tetragonal Pd2AgZn (P4/mmm), on the lattice of Au2AgZn | DFT-r2SCAN (remark: doubtful) | average vF: 10.11 10⁵ m/s
orthorhombic Nb3Mo3AgAl (Pmm2) | HISS | calculated E_gap: 0.00 eV
cubic Fe3Ge (Fm-3m), +3% biaxial strain in the (110) plane, other dimensions held | r2SCAN+rVV10 | magnetic moment per atom: 1.90 μB/atom; vs experiment: unstrained Fe3Ge (Fm-3m): saturation moment per atom 1.323 μB (saturation magnetisation)
hexagonal PuCl3 (P6_3/m), +1.5% biaxial strain in the (0001) plane | BLYP+U (remark: doubtful) | calculated E_gap: 0.00 eV
tetragonal Zr4NiSn (I422) | PBEsol+DMFT | calculated E_gap: 0.00 eV
tetragonal NaCd2AlS4 (I-42m) | DFT-r2SCAN (remark: without LO-TO splitting) | highest phonon wavenumber at q = 0 (without LO–TO splitting): 442 cm⁻¹
trigonal CaMgVI6 (P312), +2% biaxial strain in the (0001) plane | MACE-MPA-0+D3(BJ) (machine-learned potential) (remark: without LO-TO splitting) | highest phonon wavenumber at q = 0 (without LO–TO splitting): 226 cm⁻¹
tetragonal Li2AgAsS4 (I-42m), +4.5% biaxial strain in the (100) plane, other dimensions held | DFT-r2SCAN | calculated minimum vertical band gap: 2.027 eV
rhombohedral YInSe2 (R3m) | DFT (LDA) | calculated minimum vertical band gap: 1.567 eV
Ti2MoAl2 (Amm2) | DFT-PBEsol | calculated E_gap: 0.00 eV
orthorhombic TiV2Ru (Immm) | optB88-vdW | density of states N(E) averaged over approximately EF ± 0.2 eV: 0.674 states/eV per atom | average vF: 4.387 10⁵ m/s
triclinic SbBr3 (P-1) | SevenNet-l3i5+D3(BJ) (machine-learned potential) | V/N: 33.4 Å3/atom; vs experiment: SbBr3 (P212121): volume 34.39 Å³/atom (diffraction)